Simulation summary

hcp Ti by EAM (force field) → volume per atom 17.9 Å^3/atom [experiment: volume = 17.66 Å³/atom (diffraction)]